DFT results

At the r2SCAN+D4 level, (C3H3N3)2(I2) in C2/m shows an average volume per atom of 14.9 Å3/atom.
According to r2SCAN, Al2LaMg in No. 63 has an average volume per atom of 24.8 Å3/atom.
According to r2SCAN, Mn4Pt4B in P4/mmm has an average volume per atom of 13.9 Å3/atom.
According to PBE, As3Cr4Mn3 in No. 139 has an average volume per atom of 13.6 Å3/atom.
At the r2SCAN+rVV10 level, Be2F5K in No. 80 shows an average volume per atom of 15.3 Å3/atom.
At the r2SCAN level, CdNi4Sc in No. 216 shows an average volume per atom of 13.2 Å3/atom.
At the r2SCAN level, HfMgO4Rb2 in No. 13 shows an average volume per atom of 14.6 Å3/atom.
According to r2SCAN+rVV10, I2Sb2SiTa4 in No. 12 has an average volume per atom of 26.1 Å3/atom.
At the r2SCAN level, Ca16O24Pd3Sn in No. 10 shows an average volume per atom of 13.8 Å3/atom.
According to PBE, CeIn4 in No. 74 has an average volume per atom of 26.4 Å3/atom.
At the PBE level, titanium monoarsenide (TiAs) in No. 225 shows an average volume per atom of 17.5 Å3/atom.
At the PBE level, AuScSi in No. 187 shows an average volume per atom of 17.9 Å3/atom. In experiments on AuScSi (P-6m2), the volume is 17.42 Å³/atom (diffraction).